Simulation summary

1. CdPbS2 (space group P-4m2, #115): MS2 V/N 30.2 Å3/atom
2. B2NAs (space group P-4m2, #115), at 3 GPa: rev-vdW-DF2 V/N 9.5 Å3/atom
3. AlB2-type scandium diboride (space group P6/mmm, #191): PET-OMAD-S (machine-learned potential) enthalpy of formation -0.89 eV atom⁻¹ [expt.: formation enthalpy -307 kJ/mol (298 K, solute-solvent drop calorimetry)]
4. cubic calcium fluoride, at 5 GPa: PET-MAD-S 1.6 (machine-learned potential) average lattice thermal conductivity at room temperature 13.77 W/(m·K), average lattice thermal conductivity of the isotopically pure crystal at room temperature 13.87 W/(m·K) [expt.: CaF2 (Fm-3m) at ambient pressure: thermal conductivity 9.7 W/(m K) (295 K, two-strip method)]
5. RuB2-type osmium diboride, under biaxial strain of +1.2% in the (010) plane: r²SCAN calculated band-gap energy 0.00 eV [expt.: unstrained OsB2 (Pmmn): band gap 0 eV (a metal, no gap)]
6. lonsdaleite silicon: GGA-PBEsol V/N 20.0 Å3/atom [expt.: Si (Fd-3m): volume 20.02 Å³/atom (diffraction)]
7. white tin (tin), under biaxial strain of +2.4% in the (001) plane: WC density of states within about 0.2 eV of the Fermi energy 0.496 states/eV per atom, average electron speed at the Fermi level 12.87 10⁵ m/s, directionally averaged bare plasma frequency 9.167 eV, Drude plasma frequency for light polarized in the basal plane 9.477 eV, intraband plasma energy for polarisation parallel to the c axis 8.514 eV, direction-averaged resistivity scaling figure of merit (ρ_0λ) 8.090 10⁻¹⁶ Ω m²
8. ilmenite-type cadmium titanium oxide: DFT-LDA V/N 11.4 Å3/atom [expt.: volume 11.85 Å³/atom (diffraction)]